Computed values

According to PBE, MgCdS2 (No. 166) has a lattice constant a of 3.797 Å, a lattice constant c of 18.61 Å, a density of 4.306 g/cm³, a mean distance to the nearest neighbour of 2.662 Å, a shortest distance from Cd to its first shell of neighbours of 2.736 Å and a longest distance from Cd to its first shell of neighbours of 2.736 Å.

According to PBE, a nanosheet of Mo2Se3Te has a lattice constant a of 3.379 Å, a lattice constant b of 5.841 Å, a mean distance to the nearest neighbour of 2.574 Å and a height between the outermost atoms of 3.553 Å.

At the PBE+U level, LaNi2VO7 (No. 59) shows a lattice constant a of 5.334 Å, a lattice constant b of 10.69 Å and a lattice constant c of 5.157 Å.

According to PBE, NaGe3P3 (No. 26) has a lattice constant a of 3.670 Å, a lattice constant b of 8.500 Å, a lattice constant c of 10.53 Å, a density of 3.373 g/cm³, a mean distance to the nearest neighbour of 2.461 Å and a shortest distance from P to its first shell of neighbours of 2.349 Å. Experiment gives NaGe3P3 (Pmc21) a = 3.628, b = 8.407, c = 10.332 Å (93 K, diffraction, on the paper's own axes).